Calculated properties

## Ba2Pd6GaAs [R-3m], -1.5% uniaxial strain along [0001]
r2SCAN+rVV10 results
cell volume per atom: 21 Å^3/atom

## Sn<sub>4</sub>Pb<sub>2</sub>Se<sub>3</sub>Te<sub>3</sub> [P2/m], at 2 GPa
PBEsol results
cell volume per atom: 28 Å^3/atom

## A15 V<sub>3</sub>Co, +1% strain applied along the [110] axis
HSE06 results
cell volume per atom: 12 Å^3/atom

## Y<sub>6</sub>ScAlN<sub>8</sub> [P2/m]
r2SCAN results
cell volume per atom: 13 Å^3/atom

## CaOsPtSi<sub>2</sub> [I-4m2]
r2SCAN results
cell volume per atom: 17 Å^3/atom

## Pb3Zn2STe4 [R3m], at 3 GPa
PBEsol results
cell volume per atom: 26 Å^3/atom

## Sc2O3 [Pbca]
HSE06 results
cell volume per atom: 11 Å^3/atom
measured: Sc2O3 (Ia-3): volume 11.89 Å³/atom (296 K, diffraction)

## La4Bi3Te [P2/c]
HISS results
cell volume per atom: 36 Å^3/atom

## Fe<sub>2</sub>Pt<sub>2</sub>PdNi [P4mm]
EAM (force field) results
cell volume per atom: 13 Å^3/atom

## Ti2Ag2ZnF14 [C2/m]
SevenNet-l3i5 (machine-learned potential) results
cell volume per atom: 14 Å^3/atom

## Ga2AsSb [Aem2]
SevenNet-0 (machine-learned potential) results
cell volume per atom: 27 Å^3/atom

## Ba<sub>3</sub>Sn<sub>5</sub> [Cmcm]
r2SCAN results
cell volume per atom: 36 Å^3/atom
measured: volume 34.51 Å³/atom (diffraction)

## Zn2SeTe [R3m], R3m order with 25% unlike pairs
Stillinger-Weber (force field) results
cell volume per atom: 26 Å^3/atom

## ordered BaMg<sub>0.75</sub>Zn<sub>0.25</sub> [P4/mmm], ε<sub>biax</sub> = -1.2% in the (001) plane
HSE06 results
cell volume per atom: 40 Å^3/atom

## cobalt digermanide [Cmce], -2% strain applied along the [100] axis
CHGNet 0.3.0 (machine-learned potential) results
cell volume per atom: 15 Å^3/atom

## NiWSe<sub>4</sub> [P2/c], -0.75% strain applied along the [100] axis
r2SCAN results
cell volume per atom: 19 Å^3/atom